Experiment gives TaSe2 (P63/mmc) a volume of 21.75 Å³/atom (diffraction). According to DFT-LDA, cubic TaSe2 in Pa-3 has a volume of 20.6 Å³ per atom.
According to r2SCAN meta-GGA, monoclinic NaCoTi3O8 in Cm has a magnetic moment of 0.00 μB per atom.
According to PBE+U, trigonal BaSrMnSnO6 in P3m1 has a magnetic moment of 0.30 μB per atom.
At the DFT (PBEsol) level, triclinic In5NP3As in P1 (atomic ordering with P1 symmetry) (remark: doubtful: it includes the strain energy of another functional's geometry) shows an energy relative to the Cm order of -0.749 meV/atom.
According to r2SCAN meta-GGA, monoclinic NaLiIr2O4 in P2/m (-2.4% (010) biaxial strain) has a theoretical smallest direct gap of 1.970 eV.
At the DFT-LDA level, a freestanding sheet of GeSe shows a theoretical band gap of 2.21 eV.
According to DFT (PBE), tetragonal YPO4 has a lowest optical phonon at the zone centre (negative if imaginary) of 119.7 cm⁻¹.
According to DFT (PBE), rhombohedral Cd2BiTaO6 in R-3 (-3% equibiaxial strain in (0001), other strain components zero) has a mean in-plane stress, positive in tension of -13.11 GPa.
At the HSE06 hybrid DFT level, rhombohedral Si3Ge3N8 in R3 shows a theoretical band gap of 4.52 eV.
According to SCAN, monoclinic FeCoB2 in P21/m has a density of states within about 0.2 eV of the Fermi level of 0.430 states/eV per atom, a spin polarisation near the Fermi level of -56.42 % and a largest spin moment on one atom of 1.617 μB.
In the lab, SiO2 (P3221) shows a volume of 12.55 Å³/atom (diffraction). At the non-SCC DFTB (tight binding) level, quartz (SiO2) in P3221 shows a volume of 12.3 Å³ per atom.
According to revPBE, AgAu3O2 in R-3m (+1.5% biaxial strain in the (0001) plane, other dimensions held) has an electron effective mass of 0.97 electron masses.